According to HSE06+D3, shandite-type Co3S2Sn2 has a length of lattice vector a of 5.333 angstrom and a lattice parameter c of 13.095 angstrom. Experiment gives it a = 5.366, c = 13.173 Å (powder X-ray diffraction). At the B3LYP level, BaV2O6·H2O (P212121) (remark: it relaxed far from the starting structure) shows an isotropic shear modulus of 14.5 GPa, a polycrystalline Young's modulus E of 34.5 GPa, an effective isotropic Poisson ratio of 0.191, an elastic modulus C11 of 52.0 GPa, an elastic modulus C12 of 14.6 GPa and an elastic modulus C13 of 10.2 GPa. According to DFT-PBE, olivine lithium ferrophosphate has a site-resolved spin magnetic moment of Fe of 3.30 Bohr magnetons. In the lab, it shows an ordered moment of 4.09 μB (for Fe). At the HSEsol level, Fe2MnSi (Fm-3m, No. 225) shows a ΔEf of 0.0 eV atom⁻¹. At the MACE-MPA-0 (a learned potential that was trained on PBE), at its own relaxed structure and not DFT's level, half-Heusler HfPtSn shows an atomic volume of 22 A^3/atom. As measured, it has a volume of 20.94 Å³/atom (diffraction). At the r2SCAN with independent particles and HSE06's gap, where absorption reaches 1 per μm level, spinel Sn3N4 (Fd-3m) (on the r2SCAN structure) shows a calculated optical gap of 2.26 eV. Measurements on Sn3N4 (Fd-3m) find a band gap of 1.55 eV (γ, spinel). At the DFT-PBEsol level, LiSn2As2 (R-3m) shows a longitudinal sound velocity of 3.49 km s⁻¹, a transverse elastic wave velocity of 1.96 km s⁻¹ and a ΘD of 225 K. According to revPBE+D3, C15 Co2Zr (Fd-3m, No. 227) has a site-resolved spin magnetic moment of Zr of 0.00 Bohr magnetons and a site-resolved spin magnetic moment of Co of 0.00 Bohr magnetons. According to DD-RSH-CAM with spin-orbit coupling, BrInSb2Se4 (C2/m, No. 12) (lattice parameters and atomic positions from r2SCAN+rVV10) has a calculated band gap of 1.6 eV. As measured, it has a band gap of 1.35 eV (UV-vis diffuse reflectance). At the vdW-DF-cx level, o-silicon phosphide shows a ΔEf of -0.1 eV atom⁻¹. Measurements on it find a formation enthalpy of -61.9 kJ/mol (298 K). At the r2SCAN+D3 level, hexagonal cerous oxide shows a length of lattice vector a of 3.862 angstrom and a lattice parameter c of 6.031 angstrom. When it is measured, a = 3.88, c = 6.06 Å (D5_2 type, trigonal). At the DFT-r2SCAN level, β-silicon carbide shows a compression modulus of 227 GPa. In experiments on SiC (F-43m), the bulk modulus is 227 GPa (3C, Raman). According to AM05, MgCu2 (Fd-3m) has a length of lattice vector a of 6.952 angstrom. As measured, it has a = 7.08 Å (C15). According to r2SCAN+D4, GeLi2Zn (F-43m, No. 216) has a ΔEf of -0.4 eV atom⁻¹. According to r2SCAN0, Ba3P4S16Tb2 (Pbcn, No. 60) (remark: 4f levels left out) has a calculated band gap of 4.4 eV. At the r2SCAN-L level, Cr5Si3 (I4/mcm, No. 140) shows a length of lattice vector a of 9.074 angstrom and a lattice parameter c of 4.588 angstrom. In the lab, it shows a = 9.17, c = 4.636 Å (tetragonal, X-ray diffraction).